When monoclinic ordered Ga₀.₂₅Al₀.₇₅P₀.₇₅As₀.₂₅ in Pm is calculated with PBEsol+D3, the theoretical lowest direct bandgap is 1.371 eV.
We ran DFT-r2SCAN on cubic Na₃CaYS₄ in P-43m and found that its theoretical lowest direct bandgap is 3.583 eV.
We ran mTASK on trigonal ordered Mg₀.₅Zn₀.₅MoN₂ in P-3m1 (under uniaxial strain of -2.4% in the [0001] direction) and found that its theoretical lowest direct bandgap is 2.191 eV.
We ran DFT-HSE06 on orthorhombic Cu₂HgGeS₂Se₂ in Fmm2 and found that its theoretical lowest direct bandgap is 0.877 eV.
When orthorhombic RbLi₂BrCl₂ in Immm (under uniaxial strain of -0.8% in the [010] direction) is calculated with DFT-HSE06, the theoretical lowest direct bandgap is 6.147 eV.
When monoclinic C₆H₆F₈O₆ in C2/c (pressure: 1 GPa) is calculated with HSE06+D3(BJ), the theoretical lowest direct bandgap is 6.641 eV.
When tetragonal K₂TeO₂F₄ in I4/m is calculated with DFT-HSE06, the theoretical lowest direct bandgap is 5.489 eV, the G_VRH is 7.91 GPa, the Hill-averaged Young's modulus is 20.49 GPa, the second-order elastic constant C11 is 23.46 GPa, the second-order elastic constant C12 is 10.56 GPa and the second-order elastic constant C13 is 12.47 GPa.
When Pb2AlNbO6 in Fm-3m (+1.2% uniaxial strain along [110]) is calculated with DFT-HSE06, the theoretical lowest direct bandgap is 3.629 eV, the harmonic average of the effective mass of holes over crystal directions is 0.415 m₀, the strain energy is 1.277 meV per atom and the uniaxial stress (+ tensile, − compressive) is 3.062 GPa.
We ran HSE06+D3 on C8H10N14O4 in P-1 (-1% biaxial strain in the (001) plane) and found that its theoretical lowest direct bandgap is 3.384 eV.
We ran DD-PBE0+SOC on Al2B4N3As3 in Amm2 and found that its theoretical lowest direct bandgap is 1.382 eV.
We ran DFT-PBEsol on trigonal CsHgTlCl₆ in P312 (+3% strain along [11-20], no Poisson relaxation) and found that its theoretical lowest direct bandgap is 2.011 eV.
When triclinic C₃H₅N₉ in P-1 (under biaxial strain of +1.5% in the (001) plane) is calculated with r2SCAN+D3(BJ)-ATM, the theoretical lowest direct bandgap is 3.696 eV.
We ran DFT-r2SCAN on Ag2ZrSe3 in Cmc21 and found that its theoretical lowest direct bandgap is 0.895 eV.
We ran HSE06+D3 on triclinic C₁₆H₄F₆P₂Te₂ in P-1 and found that its theoretical lowest direct bandgap is 1.797 eV and its harmonic average of the effective mass of holes over crystal directions is 1.448 m₀.
When monoclinic C₁₈H₁₂ in C2/c (pressure: 2 GPa) is calculated with r2SCAN+D3(BJ), the theoretical lowest direct bandgap is 2.444 eV. Experimentally, C18H12 (C2/c) at ambient pressure has an optical gap of 3.3 eV (20 K, transmission EELS).
We ran r2SCANh on Ag2ZnSiS4 in Pc and found that its theoretical lowest direct bandgap is 3.014 eV. In the lab, it shows a band gap of 3.28 eV (monoclinic, direct).
We ran GW (G₀W₀@r2SCAN) on Ga8Se5S3 in P3m1 and found that its theoretical lowest direct bandgap is 2.403 eV.
We ran rev-vdW-DF2 on orthorhombic sulfur dioxide (SO₂) in Aea2 and found that its theoretical lowest direct bandgap is 3.207 eV.
When anatase (titanium dioxide) (under uniaxial strain of -1.5% in the [100] direction) is calculated with DFT-r2SCAN, the theoretical lowest direct bandgap is 2.918 eV. As measured, unstrained TiO2 (anatase, I41/amd) has a smallest direct gap of 3.98 eV (experiment quoted from earlier work).
When cubic ordered Zr₀.₇₅Ti₀.₂₅S₂ in P-43m is calculated with DFT-HSE06, the theoretical lowest direct bandgap is 1.521 eV.
We ran GW (G₀W₀@PBE) on trigonal ordered Mg₀.₅Zn₀.₅O in P3m1 and found that its theoretical lowest direct bandgap is 3.584 eV. Experimentally, Mg0.5Zn0.5O (alloy, P63mc) has a band gap of 4.5 eV (film).
When tetragonal ordered PbHf₀.₅Ti₀.₅O₃ in P4/mmm is calculated with WC, the theoretical lowest direct bandgap is 1.625 eV.
When trigonal GeSi₅ in P3m1 (under uniaxial strain of +1.2% in the [11-20] direction) is calculated with B3LYP, the theoretical lowest direct bandgap is 1.898 eV.
When tetragonal ordered PbS₀.₂₅Se₀.₅Te₀.₂₅ in P4mm is calculated with DFT-HSE06, the theoretical lowest direct bandgap is 0.615 eV.